Calculated properties

## lithium sulphide (space group Pnma)
MACE-MPA-0+D3(BJ) (machine-learned potential) results
V/N: 13.6 A^3/atom
experimental value: Li2S (Fm-3m): volume 15.62 Å³/atom (diffraction)

## Co2FeSn3 (space group Cmmm)
HSE12s results
remark: not the ground state; doubtful
V/N: 20.0 A^3/atom

## LiGaTe2 (space group R-3m)
LDA results
V/N: 23.1 A^3/atom

## PtAlF6 (space group C2/m)
vdW-DF3-opt2 results
V/N: 12.4 A^3/atom

## Ca6HfS8 (space group Fm-3m)
MACE-MPA-0 (machine-learned potential) results
V/N: 24.4 A^3/atom

## Sc2CuGa3 (space group P3m1)
r²SCAN results
V/N: 17.2 A^3/atom

## MgCuN (space group P42/mmc)
PBEsol results
V/N: 12.2 A^3/atom

## α-Sn (space group Fd-3m)
HISS results
V/N: 34.5 A^3/atom
experimental value: volume 34.19 Å³/atom (diffraction)

## VWAuPt (space group Pmmm)
HSE12s results
V/N: 14.9 A^3/atom

## NiAu7 (space group Fm-3m)
PBEsol results
V/N: 16.3 A^3/atom

## stibnite Sb2S3 (space group Pnma), +1.5% biaxial strain in the (001) plane
LDA results
V/N: 23.2 A^3/atom
experimental value: unstrained Sb2S3 (Pnma): volume 24.33 Å³/atom (225 K, diffraction)

## Zr3S2Se4 (space group P-3m1), +2% biaxial strain in the (0001) plane
LDA results
V/N: 23.6 A^3/atom

## TiAu4 (space group I4/mmm)
PBEsol results
V/N: 17.9 A^3/atom

## zinc-blende indium(III) nitride
PBEsol results
V/N: 15.4 A^3/atom
experimental value: InN (P63mc): volume 15.39 Å³/atom (diffraction)

## MoPb2 (space group I4/mcm)
PBEsol results
V/N: 22.2 A^3/atom

## W2Mo2Si7Ge (space group I4mm), at 3 GPa
optPBE-vdW results
V/N: 13.8 A^3/atom